DFT results

rev-vdW-DF2 predicts that Pt2S2SeTe (P1) (P1 configuration, 50% heteroatomic pairs) has an atomic volume of 20.8 Å3/atom.

GGA-PBEsol gives NiAuSn8 (C222) (-3% biaxial strain in the (001) plane) an atomic volume of 22.5 Å3/atom.

r²SCAN predicts that RaCrS2 (P4/nmm) (AFM stacking of FM (110) layers) has an atomic volume of 25.5 Å3/atom.

BEEF-vdW predicts that Mn2Pd4InSn (R-3m) (FM) has an atomic volume of 17.0 Å3/atom.

GGA-PBEsol gives Pb2Sn2HgS5 (Cm) (+0.5% biaxial strain in the (001) plane) an atomic volume of 24.7 Å3/atom.

rVV10 predicts that MgCo4In3 (P4/mmm) has an atomic volume of 15.0 Å3/atom.

mBEEF predicts that Eu2Zn2SiGe (P-6m2) has an atomic volume of 22.4 Å3/atom.

rVV10 gives β-acetonitrile (C2H3N) (Cmc21) an atomic volume of 9.5 Å3/atom. As measured, it has a volume of 10.74 Å³/atom (206 K, diffraction).

r²SCAN gives YCoNi3Sn6 (Cm) (ε_biax = -1% in the (001) plane) an atomic volume of 19.1 Å3/atom.

GGA-PBEsol gives Ge4SnS2Se3 (R-3m) an atomic volume of 21.4 Å3/atom.

GGA-PBEsol gives HfTiGe2O8 (I-4) (ε_biax = +1.6% in the (001) plane) an atomic volume of 10.0 Å3/atom.

GGA-PBEsol predicts that Li2NbVSe4 (P-6m2) has an atomic volume of 17.0 Å3/atom.

HSE06 predicts that Li2RaSiSe4 (I-42m) has an atomic volume of 26.1 Å3/atom.

r²SCAN gives CuCr5Se8 (F-43m) (ε_biax = -1.2% in the (001) plane) an atomic volume of 20.4 Å3/atom.

HSE06 gives Rb3TcO4 (I-42m) (uniaxial [100] strain of -2%) an atomic volume of 21.6 Å3/atom.

vdW-DF-cx gives W4C3 (R-3m) an atomic volume of 11.3 Å3/atom.